When MgNb2O6 (Cmmm) is calculated with PBE, the harmonic mean of the directional hole effective masses is 2.286 m₀ and the energy relative to the ordered P42/mnm structure is 33.13 meV atom⁻¹.

We ran LAK on GeGa2Te4 (I-4m2) (remark: doubtful: it includes the strain energy of another functional's geometry) and found that its enthalpy of formation is 0.08 eV/atom.

We ran CHGNet 0.3.0+D3(BJ) (machine-learned potential) on TiF2Cl2 (Cmmm) (+1% biaxial strain in (010), no Poisson relaxation) and found that its energy relative to the unstrained structure is 1.690 meV atom⁻¹ and its mean biaxial stress (tension positive) is 1.128 GPa.

We ran PBEsol on InGaN2 (P3m1) (+1.5% biaxial strain parallel to (11-20)) and found that its energy relative to the unstrained structure is 5.261 meV atom⁻¹ and its mean biaxial stress (tension positive) is 4.295 GPa.

When Mo3ReS4Se4 (P3m1) (-0.75% biaxial strain in the (0001) plane) is calculated with vdW-DF2, the density of electronic states g(E) within roughly 0.4 eV on either side of the Fermi level is 0.242 states/eV per atom, the near-EF spin polarization is 13.84 % and the largest single-site spin moment (m_max) is 0.330 μ_B.

When LaGe (Pnma) is calculated with r²SCAN, the mass density is 6.518 g/cc, the nearest-neighbor distance averaged over all atoms is 2.932 Å, the a-axis length is 8.522 Å, the unit-cell parameter b is 4.131 Å, the unit-cell edge length c is 6.123 Å and the average distance from the Ge site to its 2 nearest neighbors is 2.693 Å. In the lab, LaGe (Pnma) shows a = 8.488, b = 4.128, c = 6.122 Å (on the paper's own axes).

We ran r²SCAN on LiCa2Tl (Fm-3m) and found that its average volume per atom is 28.4 Å³ per atom.

We ran PBEsol on trigonal Mg3Sb2 and found that its average volume per atom is 25.8 Å³ per atom. When it is measured, the volume is 26.18 Å³/atom (diffraction).

When Ca6SnGeO2 (P4/mmm) (+2.4% biaxial strain in (001), no Poisson relaxation) is calculated with PBEsol, the energy relative to the unstrained structure is 10.64 meV atom⁻¹ and the mean biaxial stress (tension positive) is 3.278 GPa.

When monoclinic InSe (C2/m) is calculated with PBEsol+D3(BJ) (remark: doubtful: the gap is so narrow that the bands may be crossed or inverted), the calculated bandgap energy is 0.11 eV. Experiment gives InSe (hexagonal) a band gap of 1.32 eV (30 K).

We ran PBE on Pb4S3Se (Fmmm) and found that its a-axis length is 8.565 Å, its unit-cell parameter b is 8.566 Å, its unit-cell edge length c is 12.10 Å, its mass density is 7.511 g/cc and its nearest-neighbor distance averaged over all atoms is 3.000 Å.

We ran PET-OMAD-S (machine-learned potential) on TlYTe2 (I4/mcm) and found that its minimum optical phonon frequency ω_min at the Γ point (imaginary modes negative) is 29.65 cm⁻¹.

We ran HSE06@PBE on Mg3ZnO4 (Pm-3m) (under uniaxial strain of +1.2% in the [111] direction) and found that its calculated direct band gap is 5.061 eV.

We ran PET-OMat-S (machine-learned potential) on ZnAl2S4 (Fd-3m) (under uniaxial strain of +1.6% in the [110] direction) and found that its energy relative to the unstrained structure is 1.627 meV atom⁻¹ and its uniaxial tensile stress (negative in compression) is 1.831 GPa.

We ran PBEsol on K2TaNbO6 (Fm-3m) (at 2.5 GPa) and found that its calculated bandgap energy is 1.86 eV. Measurements on KTa0.5Nb0.5O3 (alloy) at ambient pressure find a band gap of 3.6 eV.

We ran PBE on Sc2AlN3 (I4/mmm) (-1.2% biaxial strain parallel to (110)) (remark: doubtful) and found that its minimum optical phonon frequency ω_min at the Γ point (imaginary modes negative) is -78.28 cm⁻¹.